Calculated properties

crystal	symmetry	system	method	remark	result	lab value
triclinic Ag₂Ga₂S₃Te	P1	-	HSE06@PBE	-	calculated band gap 1.7 eV	-
tetragonal TiVO₄	I4̄m2	-	r2SCAN meta-GGA	-	calculated band gap 0.0 eV	-
trigonal Ga₄TeSe₂S	P3m1	Zn replacing Ga (site 3 of 4), 1/16 substitution	r2SCAN+D3(BJ)	doubtful	net spin moment of the cell 0.289 μB; largest spin moment on one atom 0.014 μB	-
CoNi4Al2Si3	Amm2	-	DFT (PBEsol)	-	energy of formation -0.6 eV/atom	-
monoclinic In₄TeSeS₂	Cm	-	r2SCAN+D3(BJ)	-	calculated band gap 1.0 eV	-
β-trigermanium tetranitride	P6₃/m	neutral vacant Ge site, supercell size: 28 atoms, chemical potential limit: Ge-rich	PET-OMat-S+D3(BJ) (machine-learned potential)	-	defect formation energy 9.2 eV	-
Mo	Im-3m	(110) surface, 11.2 Å film	r2SCAN meta-GGA	-	work function 4.5 eV	work function = 4.95 eV ((110) face)
cubic ReSTe (001) surface	F4̄3m	15.0 Å thick film	DFT (PBEsol)	-	work function 4.8 eV	-
monoclinic SnSiGe₄C₆	Cm	-	r2SCAN meta-GGA	-	density 5.714 g/cm³; mean distance to the nearest neighbour 1.956 Å; lattice constant a 16.99 Å; lattice constant b 3.264 Å; lattice constant c 5.662 Å; β of the conventional cell 109.4 °	-
monoclinic SnGe₂SiO₈	C2	-	DFT (PBE)	-	energy of formation -1.8 eV/atom	-
krutaite (copper diselenide)	-	-	DFT-LDA	-	volume 18 Å³/atom	CuSe2 (Pnnm): volume = 19.43 Å³/atom (diffraction)
cubic TiNbCo₄	F4̄3m	-	DFT (PBEsol)	-	lattice constant a 6.598 Å	-